Calculated properties

1. NaLiRa2Ag2As4 [C222, #21]: PET-MAD-S 1.6 (machine-learned potential) bulk modulus B 46 GPa
2. indium monosulfide [R-3m, #166], two-dimensional (2D) nanosheet, number of layers: 1: HSE06+D3 ionization potential 6.9 eV
3. BaMgO2 [P4/nmm], (100) surface, 9.8 Å film: HSE ionization potential 4.8 eV
4. Sn3Si5 [P-4m2, #115], Al_Sn (site 2 of 2), sublattice concentration 1/12: DFT-LDA (remark: doubtful: it includes the strain energy of another functional's geometry) substitution energy E_sub 0.1 eV
5. IrPdSi2 [P2_1/m, #11]: r²SCAN mean atomic volume 15 Å^3/atom
6. inverse perovskite Ba3GeO [Pnma, #62], (001) surface, slab thickness = 3.7 Å: HSE ionization potential 2.2 eV
7. Cs2Ni3S4 [Fmmm], (110) surface, 7.6 Å film: r²SCAN magnetic moment 0.1 μB per atom
8. PbCd3S4 [Pm, #6], neutral Cd_Pb, 32-atom host supercell, chemical potentials taken from the elemental phases: DFT-LDA (remark: doubtful: it includes the strain energy of another functional's geometry) defect formation energy -0.4 eV
9. TaNb2N3 [Imm2, #44], W_Nb (site 2 of 2), sublattice concentration 1/8: DFT-LDA electronic density of states near the Fermi level (within about 0.4 eV) 0.108 states/eV per atom
10. Co2Pt2NiAl [P4mm, #99], (110) surface, slab thickness = 3.8 Å: GGA-PBEsol workfunction 5.0 eV
11. Ca3Zn2Ga9 [C2/m, #12], Zr_Ca (12-fold site), sublattice concentration 1/6: r²SCAN+SOC (remark: doubtful: it includes the strain energy of another functional's geometry) substitution energy E_sub 0.7 eV
12. KMgSbCl6 [P312, #149], (11-20) surface, slab thickness = 10.0 Å: r²SCAN ionization potential 7.2 eV
13. Y2Rh2Zn [Immm, #71]: r²SCAN+D3(BJ)-ATM enthalpy of formation -0.8 eV atom⁻¹
14. rubidium monoxide, (10-10)-oriented film, ≈14-Å-thick layer: HSE12s E_vac − E_CBM 1.1 eV
15. Mg4Au2Sn [R-3m, #166], neutral v_Sn, supercell of 28 atoms: GGA-PBEsol electronic density of states near the Fermi level (within about 0.4 eV) 0.357 states/eV per atom
16. Hf3Cu2Zn3 [P-62m, #189], neutral v_Cu, supercell of 24 atoms: GGA-PBEsol electronic density of states near the Fermi level (within about 0.4 eV) 0.828 states/eV per atom
17. BaOsTeO6 [P312], neutral Ne interstitial, 27-atom cell: GGA-PBEsol M_tot per cell 5.999 μB, maximum local spin moment 1.511 μB
18. orthorhombic copper germanate, Pb_Ge, sublattice concentration 1/8: revPBE0 (remark: not the ground state) calculated largest gap near EF 3.013 eV, calculated E_gap (HOMO-LUMO) 3.013 eV, M_tot per cell 8 μB, maximum local spin moment 0.781 μB [measured: undoped CuGeO3 (orthorhombic chain germanate, Pmma): band gap 3.5 eV (optical absorption)]
19. Hg6SSe5 [P1, #1], I_Se (site 5 of 5), sublattice concentration 1/10: HSE calculated E_gap (HOMO-LUMO) 0.000 eV
20. Zr2TaS5Te [Cm, #8]: MACE-MPA-0 (machine-learned potential) (remark: doubtful: it includes the strain energy of another functional's geometry) enthalpy of formation -1.2 eV atom⁻¹
21. Rb2Ba3Cu2Sb2S10 [P-1], As substituting for S (next to 1 Sb), 1 in 20: DFT-LDA calculated E_gap (HOMO-LUMO) 0.000 eV
22. Ba3Sr5Ca2Zn2 [Imm2]: rev-vdW-DF2 (remark: doubtful: it includes the strain energy of another functional's geometry) E_mix (ref. Ba4CaZn and Sr4CaZn, both P4/mmm) -4.864 meV per atom
23. YbAu2 [I4/mmm], (110) surface, 10.3 Å film: HSE workfunction 3.4 eV
24. Ag3Cu7 [P4mm, #99]: HSE electronic density of states near the Fermi level (within about 0.2 eV) 0.239 states/eV per atom
25. Na3BrI2 [I4/mmm, #139], (110) surface, slab thickness = 6.3 Å: HSE calculated band gap Eg 5.0 eV
26. SrCu3, (11-20)-oriented film, roughly 10 Å in thickness, outermost Cu sites occupied by Zn: r²SCAN calculated band gap Eg 0.0 eV
27. Zn4SiGeSe8 [I-4, #82]: HSE E_mix (ref. Zn2SiSe4 and Zn2GeSe4, both I-42d) 1.023 meV per atom
28. InGaSe3 [Cc, #9], (010) surface, slab thickness = 6.0 Å: HSE calculated band gap Eg 2.4 eV
29. Ta3NbC2N2 [P-6m2, #187], (11-20) surface, slab thickness = 6.0 Å: GGA-PBEsol surface energy γ 3.1 J m-2
30. HgGa2S2Se2 [C2, #5], As_Se, with 10% arsenic: GGA-PBEsol M_tot per cell 1 μB, maximum local spin moment 0.333 μB
31. Y2ScC [C2/c, #15]: HSEsol electronic density of states near the Fermi level (within about 0.4 eV) 0.785 states/eV per atom, E_mix (ref. Y3C and Sc3C, both Immm) 34.98 meV per atom
32. β-molybdenum disilicide, Ir_Mo, sublattice concentration 1/9: r²SCAN length of lattice vector a 4.582 Å, unit cell dimension c 6.592 Å, average distance from the dopant site to its 10 nearest neighbors 2.633 Å, ΔV/V (per-atom volumes) 0.517 %